{"compound": "Ba2Mn3CoAs4", "space_group": "P42/nnm", "method": "r²SCAN", "E_form [eV/atom]": -0.85}
{"compound": "disilver selenide", "space_group": "Cmcm", "system": "share: 35", "experimental value": "Ag2Se (P212121): band gap = 0.2 eV (polycrystal)", "method": "HSE06 with 35% exact exchange", "HSE06 band gap with 35% exact exchange [eV]": 1.37}
{"compound": "TiMo2C3", "space_group": "P63/mmc", "method": "r²SCAN", "elastic shear modulus [GPa]": 228.8, "E [GPa]": 558}
{"compound": "CuFeO(AsO4)", "space_group": "C2/c", "method": "r²SCAN+rVV10", "calculated density [g/cm^3]": 5.03, "energy relative to competing phases [meV/atom]": 38, "cohesion energy [eV/atom]": 4.60}